Within LDA, AlGa₂InSb₄ (Fmm2) is found to have a volume per atom of 29.1 Å³/atom. silicon dioxide (I4₁/amd) was studied in BKS (force field), where its volume per atom equals 8.2 Å³/atom. Experiment gives SiO2 (P3121) a volume of 12.56 Å³/atom (diffraction). Within PBEsol, NiIrPt₂Si₄ (Pm) is found to have a volume per atom of 13.9 Å³/atom. Within PET-OMAD-S (machine-learned potential), NbTi₂SiGe₅ (C2) is found to have a volume per atom of 15.3 Å³/atom. Within HSE06, PtLaSbO₆ (P312) is found to have a volume per atom of 13.8 Å³/atom. Within PBEsol, AgScOSe (P4/nmm) is found to have a volume per atom of 16.1 Å³/atom. RhBa₄P (C2/m) ((001) in-plane biaxial strain of -1.6%) was studied in r2SCAN, where its volume per atom equals 47.2 Å³/atom. C20H8N2S4 (P21) was studied in rev-vdW-DF2, where its volume per atom equals 11.9 Å³/atom. Measurements on it find a volume of 12.16 Å³/atom (298 K, diffraction). Mg2Cd2SSe3 (P3m1) was studied in PBEsol, where its volume per atom equals 26.3 Å³/atom. Within r2SCAN, Au₃PdRbC₆N₆ (P312) is found to have a volume per atom of 19.5 Å³/atom. Within r2SCAN, Nb6Cu7 (R-3m) is found to have a volume per atom of 14.4 Å³/atom. RbCoBiCl6 (P312) (spins ferromagnetic) was studied in r2SCAN, where its volume per atom equals 31.4 Å³/atom. zinc nitride (Fmmm) (-1.2% axial strain in the [001] direction) was studied in PET-MAD-S 1.6 (machine-learned potential), where its volume per atom equals 11.5 Å³/atom. ZnCd₂S₂Se (P3m1) (at 6 GPa) was studied in Stillinger-Weber (force field), where its volume per atom equals 22.1 Å³/atom. Cu₂Pt₂Zr₃Hf₅ (Cm) (at 1.5 GPa) was studied in r2SCAN, where its volume per atom equals 19.0 Å³/atom. NbHf₂VO₈ (Cmm2) was studied in PET-OMat-S (machine-learned potential), where its volume per atom equals 12.2 Å³/atom. Au₃Pd₂La₂ (C2/m) ((010) in-plane biaxial strain of -0.75%) was studied in r2SCAN, where its volume per atom equals 21.6 Å³/atom. Within PET-OMAD-S+D3(BJ) (machine-learned potential), C₁₀H₆O₆ (C2/c) (at 1 GPa) is found to have a volume per atom of 9.1 Å³/atom. As measured, C10H6O6 (C2/c) at ambient pressure has a volume of 10.47 Å³/atom (296 K, diffraction). CuFeHf₄P₂ (Pm) (+1% axial strain in the [001] direction) was studied in PET-OMat-S (machine-learned potential), where its volume per atom equals 16.5 Å³/atom. Within r2SCAN, Na2SrSnSe4 (I-42m) is found to have a volume per atom of 29.0 Å³/atom. Within PBEsol, Ta₂CaKO₆ (Cmmm) is found to have a volume per atom of 12.6 Å³/atom. Within HSE06, Li3TaS3Te (R3m) is found to have a volume per atom of 29.8 Å³/atom. Within MS-B86bl, Ta8Pb (I4/mmm) is found to have a volume per atom of 18.5 Å³/atom. Within B1WC, Sc₂CaTe₄ (I422) is found to have a volume per atom of 32.6 Å³/atom.